Computed values

| compound | symmetry | case | experiment | method | volume [Å3/atom] |
|---|---|---|---|---|---|
| NbAs | No. 109 | -2% equibiaxial strain in (110) | unstrained NbAs (I41md): volume 17.39 Å³/atom (diffraction) | CHGNet 0.3.0 (machine-learned potential) | 18 |
| RbBr3 | No. 2 | - | - | LDA | 37 |
| NbPd4 | No. 87 | - | - | LDA | 15 |
| zircon-type ZrSiO4 | - | - | volume 10.93 Å³/atom (diffraction) | vdW-DF-C09 | 11 |
| Ba10CaLa | I4/mmm | - | - | mBEEF | 62 |
| RuIr2 | I4/mmm | - | - | GGA-PBEsol | 14 |
| Sr2H3Br | No. 164 | - | - | GGA-PBEsol | 17 |
| Pt2CuAl | No. 47 | - | - | LDA | 13 |
| BiO2 | No. 15 | +3% uniaxial deformation along [001] | unstrained BiO2 (C2/c): volume 13.98 Å³/atom (diffraction) | PET-MAD-S 1.6 (machine-learned potential) | 15 |
| NaAuICl | No. 160 | - | - | SevenNet-0 (machine-learned potential) | 38 |
| Ga2At3 | No. 141 | - | - | GGA-PBEsol | 35 |
| PbSn4O9 | C2 | - | - | HSE | 16 |
| CsGeSb | P3m1 | - | - | GGA-PBEsol | 35 |
| YCu2As2 | P-3m1 | - | - | PET-OMat-S (machine-learned potential) | 19 |
| WMo2 | No. 2 | +1.5% equibiaxial strain in (010) | - | HISS | 16 |
| TiSe2 | No. 136 | - | TiSe2 (P-3m1): volume 21.60 Å³/atom (diffraction) | r2SCAN+rVV10 | 23 |